formula	symmetry	theory	remark	incompressibility [GPa]	experiment
tetragonal Ag₂RhTi	I4/mmm	GGA-PBEsol	-	171	-
tetragonal Ga₂Ru	I4/mmm	GGA-PBEsol	-	180	-
Cd2Zn4S3Te3	P3m1	GGA-PBEsol	-	55	-
HfTaV2C4	Cmmm	SevenNet-l3i5 (machine-learned potential)	-	277	-
trigonal Sn₂GePb₉	P3m1	HSE	-	33	-
triclinic AlGaZnS₃O	P1	HISS	-	67	-
tetragonal Cu₅AgPt₂	P4/mmm	PET-OMat-S (machine-learned potential)	-	157	-
Al2SiTe	I-42d	DFT-LDA	-	59	-
SnTiO3	P21/m	GGA-PBEsol	-	46	SnTiO3 (R-3): bulk modulus 23 GPa (synchrotron powder diffraction in a diamond anvil cell to 19 GPa)
monoclinic PtSn₃S₄Se₂Te₂	Cm	rVV10	-	37	-
orthorhombic Co₅Mo	Cmmm	GGA-PBEsol	-	244	-
orthorhombic MnNb₅	Cmmm	GGA-PBEsol	-	196	-
CdGeSe2	P4/mmm	vdW-DF2	-	49	-
cubic Cd₂Ge	Fm3̄m	DFT-LDA	-	63	-
trigonal Ta₃TiC₂P₂	P3m1	MACE-MPA-0 (machine-learned potential)	-	250	-
MgZr4InC2	P-6m2	PET-MAD-S 1.6 (machine-learned potential)	doubtful: the cell is unstable against strain in DFT	88	-